First-principles data

MS-B86bl predicts that a sheet of AsNbO4 in P-1 (2 layers) has a calculated direct band gap of 3.296 eV. r²SCAN+D3(BJ) predicts that a sheet of WMoSSe3 in P21/m (2 layers) has a cleavage energy Ecl of 0.49 J m-2. PET-OMat-S (machine-learned potential) gives MnIr5 in P2/m a bulk modulus B of 233 GPa. DFT-LDA gives CdI2-type CoBr2 a largest single-site spin moment (m_max) of 2.401 μ_B. In experiments on CoBr2 (P-3m1), the ordered moment is 2.8 μB (for Co, neutron diffraction). r2SCAN meta-GGA predicts that the (110) surface of MgRuNiGa in F-43m (10.5 Å film) has a γ_surf of 1.75 J m-2. DD-RSH-CAM gives cubic NaBaSrO6At in F-43m, cubic a calculated band gap of 4.27 eV. r2SCAN meta-GGA gives Ag on the Ir site (AgIr) in tetragonal ScIr2In in P4/mmm, tetragonal (1 in 16) an energy of substitution of 1.18 eV. DFT (PBEsol) predicts that cubic Nb3In in Pm-3n, cubic has a N(E) within ~0.4 eV of EF of 1.310 states/eV per atom. SevenNet-0 (machine-learned potential) predicts that neutral antisite Al on the In sublattice (AlIn) in tetragonal InGa2AlAs4 in I-4, tetragonal (32-atom cell, from the pure elements) has a formation enthalpy of -0.51 eV. rev-vdW-DF2 predicts that a (110) film of TiV2Mo (about 9 Å thick, with Ta for the outermost Ti) has a WF of 4.98 eV. HSE06 hybrid DFT gives tetragonal Zr3Pd2Al in P4/mmm, tetragonal a calculated band gap of 0.00 eV. mTASK gives triclinic ZnCdAs2O7 in P1, triclinic a calculated band gap of 3.80 eV. HSEsol gives hexagonal RbNiBr3(11-20) surface in P6_3/mmc, hexagonal (7.2 Å film) (remark: not the ground state) a VBM depth below vacuum of 6.79 eV. DFT-LDA gives a neutral Ti-on-Ta antisite in TiTaC in P3m1 (27-atom cell) a N(E) within ~0.4 eV of EF of 0.784 states/eV per atom. DFT (PBEsol) gives monoclinic Si2Ge3C3 in Cm, monoclinic a harmonic average of the effective mass of holes over crystal directions of 0.308 m_0, an arithmetic mean of the Voigt and Reuss shear moduli of 112.1 GPa, an E_VRH of 270.1 GPa, an E_mix (ref. Si5C3 and Ge5C3, both I-42m) of 49.33 meV per atom, a ν (Hill average) of 0.204 and a theoretical Vickers hardness (Hv, empirical model) of 16.93 GPa. HSE06 hybrid DFT gives monoclinic Mg3SnSTeSe2 in Cm, monoclinic a strong optical absorption onset E_onset at 10 μm⁻¹ of 2.414 eV, a reflectivity R(λ = 589 nm) of 31.46 %, an optical constant n at 589 nm of 3.555, an extinction coefficient at 589 nm of 0.024, an optical constant n at 193 nm of 1.837 and an extinction coefficient at 193 nm of 2.009. DFT (PBEsol) predicts that a neutral In vacancy in MgSc2Au4In in R-3m (32-atom cell) has a N(E) within ~0.4 eV of EF of 0.496 states/eV per atom. vdW-DF2 gives Cu on the Zn site (CuZn) (site 4 of 4) in trigonal Mg4Zn4S5Se3 in P3m1, trigonal (1 in 12) (remark: doubtful: the moment doesn't fit the electron count, so bands are partly filled on this k-mesh) a total spin magnetic moment of the cell of 0.556 μ_B and a largest single-site spin moment (m_max) of 0.166 μ_B. DFT-LDA predicts that Cl on the N site (ClN) in monoclinic Sc4NS in C2/m, monoclinic (1 in 6) (remark: doubtful: it includes the strain energy of another functional's geometry) has an energy of substitution of 1.71 eV. DFT (PBEsol) predicts that orthorhombic TlCuZrSe3(110) surface in Cmcm, orthorhombic (11.0 Å film) has an electron affinity χ of 4.38 eV. HSE06 hybrid DFT predicts that a (001) film of TaNb2 (about 10 Å thick) has a calculated band gap of 0.00 eV. r2SCAN meta-GGA gives the neutral Mg vacancy (VMg) in tetragonal MgPt6Bi in P4/mmm, tetragonal (32-atom cell, from the pure elements) a formation enthalpy of 3.32 eV. r²SCAN-L predicts that the neutral Pt vacancy (VPt) (8-fold site) in tetragonal Ca2TaPt3Ge4 in P-4m2, tetragonal (30-atom cell, from the pure elements) (remark: doubtful: it includes the strain energy of another functional's geometry) has a formation enthalpy of 2.54 eV. DFT (PBEsol) gives beta-SrHfS3(100) surface (10.6 Å film) a γ_surf of 0.67 J m-2.